With r2SCAN, we obtain for CaF2 (Pnma) a volume of 12.3 Å³/atom. In the lab, CaF2 (Fm-3m) shows a volume of 13.50 Å³/atom (100 K, diffraction).
With LDA (VWN), we obtain for Be2PI (P3m1) a hole mass (harmonic mean over directions) of 0.501 m_e.